Simulation summary

compound; space group; system; functional; result; lab value
Sr5Ni2Se3; Cmmm; -; r2SCAN; "density ρ 4.38 g/cm³; signed distance to the hull of all other phases (positive above) 74 meV/atom; cohesive energy per atom 3.95 eV/atom"; -
SrNb2O6; C2/m; -; r2SCAN; "maximum zone-center phonon frequency without the nonanalytic correction 858 1/cm; wavenumber of the most intense Raman band in the 120–400 cm⁻¹ region 134 1/cm; absolute Raman efficiency of the dominant line in the 120–400 cm⁻¹ window 227.0 10⁻⁹ per cm and steradian; Raman efficiency summed over all non-longitudinal modes between 120 and 400 cm⁻¹ 696.6 10⁻⁹ per cm and steradian; integrated intensity of the strongest Raman peak between 120 and 400 cm⁻¹ relative to the whole spectrum 15 %"; -
H₄BN; Amm2, No. 38; -; r2SCAN+rVV10; atomic volume 8.0 Å³ per atom; H4BN (Pbcm): volume = 8.30 Å³/atom (180 K, diffraction)
ZrSn₂F₈; C2, No. 5; -; rev-vdW-DF2; magnetic moment 0.00 μ_B/atom; -
Cu2TeSe; P-4m2; -; r2SCAN; "density ρ 6.20 g/cm³; signed distance to the hull of all other phases (positive above) 9 meV/atom; cohesive energy per atom 3.28 eV/atom; N(EF) 0.68 per eV per atom"; -
CsRb₂OBr; P4/mmm, No. 123; -; HSE06; theoretical Eg^dir 1.38 eV; -
Ti₃O₄; I4/mmm, No. 139; compare: mixture; PBE; "equilibrium volume V0 (GGA-PBE) 10.09 Å³ per atom; energy of formation calculated with the PBE functional -2.764 eV/atom"; -
NbGa3; I4/mmm; -; isotropic Eliashberg theory in PBEsol; isotropic Eliashberg Tc 0.0 K; -
RhCd₂; P4/mmm, No. 123; -; PBE; "density ρ 8.47 g/cm³; signed distance to the hull of all other phases (positive above) -70 meV/atom; cohesive energy per atom 2.56 eV/atom; N(EF) 0.33 per eV per atom"; -
YScSe3; Cmcm; -; r2SCAN+D4; magnetic moment 0.00 μ_B/atom; -
YBC; C2/m, No. 12; -; r2SCAN; "density ρ 4.37 g/cm³; N(EF) 0.21 per eV per atom"; -
IrSbS; Pca21; -; r2SCAN+rVV10; atomic volume 18.5 Å³ per atom; volume = 18.23 Å³/atom (diffraction)
Nb₂AlC MAX phase; P6₃/mmc, No. 194; -; r2SCAN; "flat-surface solar absorptance 48 %; −ε′/ε″ (633 nm) 0.00; reflectivity at 633 nm 49 %; visible light transmission (VLT) at 10 nm film thickness 31 %; absolute reflectance anisotropy between polarizations at 633 nm 3 points; second-largest principal plasma energy ħω_p as a fraction of the largest 1"; -
RbReO4; I41/amd; -; r2SCAN, of the electrons alone, at long wavelengths; "refractive index 1.514; double refraction 0.030"; -
Cs₂AuN₃; P4/mbm, No. 127; -; G0W0 with spin-orbit coupling; theoretical band-gap energy 4.84 eV; -
As₂PTe₃I₃; P31m, No. 157; -; optB86b-vdW; ΔHf -0.07 eV/atom; -
Zn₃BeTe₄; P-43m, No. 215; -; r2SCAN+rVV10; atomic volume 26.6 Å³ per atom; -
CrB-type strontium monosilicide; -; -; r2SCAN+rVV10; "density ρ 3.51 g/cm³; cohesive energy per atom 3.95 eV/atom; N(EF) 0.285 per eV per atom"; density = 3.47 g/cm³ (CrB type (CaSi isotype), single crystal, X-ray density)
NaCaTaSeS3; Pnma; -; r2SCAN+rVV10; "density ρ 3.73 g/cm³; cohesive energy per atom 4.87 eV/atom"; -
NaCdP; P4/nmm; -; r2SCAN; theoretical band-gap energy 0.74 eV; -
Ca(BF₄)F; C2/c, No. 15; -; r2SCAN+rVV10; atomic volume 14.5 Å³ per atom; -
PtGe2; Fm-3m; -; linear response in PBEsol; λ 0.70; -
AuI2Br; P41212; -; HSE06; theoretical band-gap energy 1.02 eV; -
PdAsS; P2₁3, No. 198; -; r2SCAN; "flat-surface solar absorptance 50 %; −ε′/ε″ (633 nm) 0.00; reflectivity at 633 nm 45 %"; -